Computed values

Calculations on substitutional arsenic on the selenium site (As_Se) (site 2 of 2) in ZnIn2S2Se2 (P1) (substitution level 1/10) with PBEsol yield an energy of substitution of 1.78 eV.

Calculations on ordered Hf0.5Ti0.5As0.5P0.5 (P-3m1) with r2SCAN yield an elastic modulus C33 of 249.0 GPa, an elastic modulus C44 of 129.4 GPa, a ν (Hill average) of 0.240, a polycrystalline longitudinal sound velocity of 5.682 km s⁻¹, a transverse sound velocity vt of the polycrystalline aggregate of 3.322 km s⁻¹ and an elastic-constant Debye temperature TD of 422.4 K.

Calculations on Fe3As (Pm-3m) with MACE-MPA-0 (machine-learned potential) yield a lowest zone-center optical phonon frequency (negative if imaginary) of 113.7 cm⁻¹.

With mBEEF, we obtain for LaInAl (Pnma) (remark: doubtful: it includes the strain energy of another functional's geometry) a ΔEf of -0.55 eV atom⁻¹.

Calculations on the (001) copper(II) tantalate surface (P-1) (d_slab = 11.9 Å) with HSE06 (remark: not the ground state) yield a maximum local spin moment of 0.781 μ_B.

With LAK, we obtain for GaAl2In3P3Sb3 (Pmm2) (remark: doubtful: it includes the strain energy of another functional's geometry) a mixing energy relative to GaAl5P3Sb3 and GaIn5P3Sb3 in the Pmm2 structure of 13.41 meV per atom.

With LDA, we obtain for the (100) TiMo2Al2 surface (P4/mbm) (d_slab = 13.5 Å) a DOS near EF (about ±0.2 eV) of 0.693 states/eV per atom.

With HSE06, we obtain for substitutional hafnium on the zirconium site (Hf_Zr) in ZrNi3Ge2 (P63/mmc) (substitution level 1/6) an energy of substitution of 0.31 eV.

With PET-OMat-S (machine-learned potential), we obtain for the (11-20) lanthanum iron oxide surface (R-3c) (d_slab = 10.9 Å) a surface energy per unit area of 0.85 J/m^2.

With r2SCAN, we obtain for Ti2RhNiSb2 (R3m) a DOS near EF (about ±0.4 eV) of 0.854 states/eV per atom.

With HSE06, we obtain for θ-aluminum(III) oxide (C2/m) a computed band gap of 6.58 eV. Experiment gives Al2O3 (C2/m) a band gap of 7.4 eV (θ).

With HSE06, we obtain for the (010) surface of Ag2TlAsS4 (I222) (6.8 Å film) an ionisation energy of 5.91 eV.

With MACE-MPA-0 (machine-learned potential), we obtain for the (110) Cs4CrTe4 surface (I-42m) (d_slab = 10.6 Å) a surface energy per unit area of 0.21 J/m^2.

Calculations on the (010) surface of FeTa2O6 (C2/m) (3.8 Å film) with PBEsol yield an E_vac − E_CBM of 4.20 eV.

Calculations on substitutional arsenic on the iron site (As_Fe) in iron monoboride (Cmcm) (substitution level 1/12) with r2SCAN yield a DOS near EF (about ±0.4 eV) of 0.535 states/eV per atom, a spin polarization P close to the Fermi level of -36.83 %, a net spin magnetization integrated over the cell of 19.57 μ_B and a maximum local spin moment of 2.149 μ_B.

With PBEsol, we obtain for the (001) LiPoO2Br surface (P21/m) (d_slab = 7.2 Å) an ionisation energy of 5.84 eV.

Calculations on cattierite (cobalt disulphide) with PBEsol yield a DOS near EF (about ±0.4 eV) of 0.620 states/eV per atom, a spin polarization P close to the Fermi level of 14.05 % and a maximum local spin moment of 0.707 μ_B. In experiments on it, the ordered moment is 0.85 μB (for Co, neutron diffraction).

With HSE06, we obtain for the (100) Rb2BaSn2Se4 surface (C2/m) (d_slab = 8.1 Å) a computed band gap of 2.13 eV.

Calculations on a thin film exposing the (0001) face of Ti3Mo2 (~9 Å slab cut parallel to the {111} planes of the cubic parent structure) with PBEsol+SOC yield a computed band gap of 0.00 eV.

With PET-OMAD-S (machine-learned potential), we obtain for Ru substituting for Ir in TaIr2Cu (I4/mmm) (1 in 16) an energy of substitution of 0.75 eV.

With r2SCAN+rVV10, we obtain for Y5ScIn2N2 (I4/mmm) (remark: doubtful: it includes the strain energy of another functional's geometry) a mixing energy relative to Sc3InN and Y3InN in the Pm-3m structure of 14.61 meV per atom.

Calculations on substitutional gold on the nickel site (Au_Ni) (4-fold site) in NiTeO2 (P1) (substitution level 1/8) with TASK yield a net spin magnetization integrated over the cell of 1.006 μ_B and a maximum local spin moment of 1.520 μ_B.

With PBEsol, we obtain for Ru2SnPb3 (Fmm2) an incompressibility of 114 GPa.

Calculations on ordered Sn0.5Ge0.5 (R-3m) with r2SCAN yield a DOS near EF (about ±0.4 eV) of 0.105 states/eV per atom.